Mg$_3$MnTe$_4$ (Pm, No. 6)
functional: r2SCAN+rVV10
theoretical least direct gap: 2.52 eV

Ba4O(IO6)(OH) (Amm2)
functional: GW (G₀W₀@HSE06)
theoretical band gap: 3.52 eV

Ni(OH)F (Pmn21)
functional: PBE+U
energy of formation: -1.67 eV per atom

Lu$_3$YMg$_2$Cd$_2$ (P-4m2, No. 115)
functional: r²SCAN
volume: 25.3 Å³ per atom

CaAs (P-62m, No. 189)
functional: HSE06
theoretical least direct gap: 1.60 eV

BaCu$_4$As$_2$ (R-3m, No. 166)
functional: r2SCAN+rVV10
volume: 17.6 Å³ per atom
observed: volume 18.09 Å³/atom (diffraction)

Na$_2$Cu$_5$S$_5$ (R3m, No. 160)
functional: r²SCAN
volume: 17.1 Å³ per atom

AgFeV2O7 (P-1)
functional: r2SCAN+U
largest atomic moment: 3.98 μB
magnetisation: 0.00 T
lead of parallel spins over the best other order: -4 meV per magnetic atom

Sr$_2$N$_3$ (P1, No. 1)
functional: r²SCAN
volume: 16.3 Å³ per atom

MgAlCrO$_4$ (P4$_1$22, No. 91)
functional: r2SCAN+U
density: 4.08 g/cm³
energy above competing phases: 28 meV/atom

Ni$_4$GaAs (Pmn2$_1$, No. 31)
functional: r²SCAN
net moment: 0.00 μB per atom

Rb$_2$NaCoCl$_6$ (Fm-3m, No. 225)
functional: PBE
energy of formation: -1.42 eV per atom

Li$_4$Yb$_3$SnBi$_2$ (I4mm, No. 107)
functional: r2SCAN+rVV10
density: 7.57 g/cm³
energy above competing phases: 62 meV/atom
cohesive energy: 2.87 eV/atom
states at Fermi level: 0.29 per eV per atom

BiTeBr (P3m1, No. 156)
functional: r2SCAN+D4
theoretical least direct gap: 1.50 eV
observed: smallest direct gap 0.59 eV (absorption edge)

RaCdSiTe$_4$ (P2, No. 3)
functional: HSE06+D3
theoretical least direct gap: 1.76 eV
density: 5.78 g/cm³
energy above competing phases: 97 meV/atom

Zn$_3$MnTe$_4$ (P-43m, No. 215)
functional: HSE06
narrowing of the HSE06 gap on aligning the spins: 0.31 eV
HSE06 gap with parallel spins: 2.05 eV